{"formula": "AgCo3Rh", "sg": "R3m", "xc": "PBEsol", "total magnetic moment per atom [Bohr magnetons per atom]": 1.14}
{"formula": "CoAuCu3In", "sg": "P3m1", "xc": "r2SCAN", "total magnetic moment per atom [Bohr magnetons per atom]": 0.32}
{"formula": "VHfS3Te", "sg": "P3m1", "case": "under biaxial strain of +1.5% in the (0001) plane", "xc": "PBEsol", "total magnetic moment per atom [Bohr magnetons per atom]": 0.19}
{"formula": "VRbCsF2Br4", "sg": "I-4m2", "xc": "WC", "total magnetic moment per atom [Bohr magnetons per atom]": 0.11}
{"formula": "MgMnRu2", "sg": "R-3m", "case": "-1.5% biaxial strain in the (0001) plane", "xc": "PBEsol", "total magnetic moment per atom [Bohr magnetons per atom]": 0.00}
{"formula": "Nb2CoCa3O9", "sg": "P-3m1", "xc": "HSE06", "total magnetic moment per atom [Bohr magnetons per atom]": 0.20}
{"formula": "Ni3Pt2Mo3Mn2", "sg": "P4/mmm", "xc": "vdW-DF-cx", "total magnetic moment per atom [Bohr magnetons per atom]": 0.74}
{"formula": "Cr3Fe5", "sg": "Cmmm", "xc": "optPBE-vdW", "remark": "doubtful", "total magnetic moment per atom [Bohr magnetons per atom]": 0.46}
{"formula": "Al4Fe3Mn2", "sg": "P-3m1", "case": "at p = 12 GPa", "xc": "r2SCAN", "total magnetic moment per atom [Bohr magnetons per atom]": 1.31}
{"formula": "GdNaS2", "sg": "R-3m", "xc": "PBEsol+U+SOC", "total magnetic moment per atom [Bohr magnetons per atom]": 1.74, "experimental value": "saturation moment per atom 1.8 μB (powder, 0.5 K, SQUID magnetometry)"}
{"formula": "Fe2Co3In", "sg": "C2/m", "xc": "BLYP", "total magnetic moment per atom [Bohr magnetons per atom]": 1.57}
{"formula": "CoCsCl3", "sg": "P63/mmc", "xc": "LDA", "total magnetic moment per atom [Bohr magnetons per atom]": 0.60}
{"formula": "L21 GaFe2Ti", "case": "under biaxial strain of +1.5% in the (001) plane", "xc": "LDA (VWN)", "total magnetic moment per atom [Bohr magnetons per atom]": 0.23}
{"formula": "RuCaSrBaO6", "sg": "F-43m", "xc": "HSE12s", "remark": "not the ground state", "total magnetic moment per atom [Bohr magnetons per atom]": 0.20}
{"formula": "PtIrBaO6", "sg": "P312", "xc": "mTASK", "total magnetic moment per atom [Bohr magnetons per atom]": 0.33}
{"formula": "rhodochrosite (MnCO3)", "sg": "R-3c", "case": "+2% uniaxial strain along [0001]", "xc": "LDA", "total magnetic moment per atom [Bohr magnetons per atom]": 0.00}
{"formula": "Au2Mn", "sg": "I4/mmm", "xc": "HSE06", "total magnetic moment per atom [Bohr magnetons per atom]": 1.45, "experimental value": "saturation moment per atom 1.16 μB (in a saturating field, field-induced ferromagnetic state, above 20 kOe)"}
{"formula": "Ni4Rh", "sg": "I4/mmm", "xc": "vdW-DF-C09", "total magnetic moment per atom [Bohr magnetons per atom]": 0.65}
{"formula": "Ga4CuMnSc2", "sg": "Amm2", "xc": "WC", "total magnetic moment per atom [Bohr magnetons per atom]": 0.29}
{"formula": "Ga6Co5Mn", "sg": "Cmmm", "case": "in the unit cell of MnCo5Al6", "xc": "r2SCAN", "total magnetic moment per atom [Bohr magnetons per atom]": 0.53}
{"formula": "MnCdNa2Cl6", "sg": "R3", "xc": "r2SCAN", "total magnetic moment per atom [Bohr magnetons per atom]": 0.50}
{"formula": "GaMo4Te4Se4", "sg": "F-43m", "case": "under biaxial strain of -1.5% in the (001) plane", "xc": "PBEsol", "remark": "doubtful: the smearing may have much effect on the result", "total magnetic moment per atom [Bohr magnetons per atom]": 0.04}
{"formula": "MnNiSrGe2", "sg": "I-4m2", "xc": "LDA", "total magnetic moment per atom [Bohr magnetons per atom]": 0.44}
{"formula": "InAgAuCo", "sg": "F-43m", "xc": "PBEsol", "remark": "not the ground state", "total magnetic moment per atom [Bohr magnetons per atom]": 0.23}